According to PET-OMat-S (machine-learned potential), Zr2Ti2GeSi (P4mm) ((001) biaxial strain, ε = -1%) has a volume per atom of 17.7 Å³ per atom.

According to HISS, Rb2NbSeBr3Cl2 (Fmm2) has a volume per atom of 32.3 Å³ per atom.

According to DFT-LDA, YInCu (I4mm) has a volume per atom of 19.5 Å³ per atom.

At the PET-OMat-S+D3(BJ) (machine-learned potential) level, Al5As4Sb (I-4m2) (+1% uniaxial strain along [001]) shows a volume per atom of 24.0 Å³ per atom.

According to HSE06 hybrid DFT, Nb2Ni3Co (R-3m) has a volume per atom of 12.5 Å³ per atom.

According to optB86b-vdW, HfTaTi2N4 (Pmm2) has a volume per atom of 10.3 Å³ per atom.

At the AM05 level, Pb4CdS3Se2 (R3m) shows a volume per atom of 25.6 Å³ per atom.

According to HSE06 hybrid DFT, MoN (P63/mmc) (-1.2% biaxial strain in the (10-10) plane) has a volume per atom of 9.6 Å³ per atom. In experiments on unstrained MoN (P63mc), the volume is 10.01 Å³/atom (diffraction).

At the r²SCAN+SOC level, MgLi2SiTe4 (I-42m) (-1% uniaxial strain along [100]) shows a volume per atom of 30.3 Å³ per atom.

At the MACE-MPA-0+D3(BJ) (machine-learned potential) level, yttrium tantalate (Cmc21) shows a volume per atom of 13.4 Å³ per atom. As measured, YTaO4 (P2/c) has a volume of 12.22 Å³/atom (diffraction).

According to HISS, LaPtSn2Si (I4mm) has a volume per atom of 22.5 Å³ per atom.

According to DFT-LDA, LiIrSe2 (R-3m) ((11-20) biaxial strain, ε = +1.5%) has a volume per atom of 17.9 Å³ per atom.

At the PET-OMat-S (machine-learned potential) level, TaRu3Ge2 (P4/mmm) (-1.6% axial strain in the [001] direction) shows a volume per atom of 14.6 Å³ per atom.

According to HSE06 hybrid DFT, BaHBrCl (Pm) (at 1 GPa) has a volume per atom of 26.4 Å³ per atom.

According to PET-OMAD-S (machine-learned potential), CuIn3Sb2Te2 (P-4m2) (-1% axial strain in the [100] direction) has a volume per atom of 32.0 Å³ per atom.

According to PET-OMAD-S (machine-learned potential), VCr2 (I4/mmm) has a volume per atom of 11.6 Å³ per atom.

At the r2SCAN meta-GGA level, In2BSb3 (P3m1) shows a volume per atom of 29.4 Å³ per atom.

At the GGA-PBEsol level, AlInS2Se (Cc) shows a volume per atom of 27.0 Å³ per atom.

At the r2SCAN meta-GGA level, TiTa2Nb3 (P4/mmm) shows a volume per atom of 17.9 Å³ per atom.

According to rVV10, As4S3O (P1) has a volume per atom of 22.7 Å³ per atom.

At the r2SCAN meta-GGA level, ThNF (R-3m) (+2.25% biaxial strain in the (0001) plane) shows a volume per atom of 16.1 Å³ per atom.

According to r2SCAN meta-GGA, NaLiCdO2 (C2/m) has a volume per atom of 12.8 Å³ per atom.

According to DFT-LDA, CuPt-ordered GaAlAs2 (at 1 gigapascals) has a volume per atom of 21.9 Å³ per atom.

At the DFT-LDA level, Heusler FeCo2Ge (Fm-3m) shows a volume per atom of 10.9 Å³ per atom.

According to HSE06 hybrid DFT, Ni2Si3 (P63/mmc) has a volume per atom of 12.8 Å³ per atom.

At the r2SCAN meta-GGA level, SrTiN2 (P4/nmm) shows a volume per atom of 14.6 Å³ per atom.

According to HSE06+D3(BJ), ZrSe5 (Cmcm) has a volume per atom of 24.6 Å³ per atom.

At the GGA-PBEsol level, TiPtAl2 (P4/mmm) shows a volume per atom of 14.8 Å³ per atom.

According to HISS, Mn3Sn (Pm-3m) (remark: not the ground state) has a volume per atom of 19.7 Å³ per atom. Measurements on Mn3Sn (P63/mmc) find a volume of 15.77 Å³/atom (diffraction).

At the r2SCAN meta-GGA level, aluminum monoxycarbide (P-4m2) ((001) biaxial strain, ε = +4.5%) shows a volume per atom of 11.3 Å³ per atom.

According to PET-OMat-S (machine-learned potential), Al2GaB6 (R-3m) has a volume per atom of 8.9 Å³ per atom.

According to PBE0, SnGe3Si6 (I-4m2) (-2% axial strain in the [110] direction) has a volume per atom of 21.9 Å³ per atom.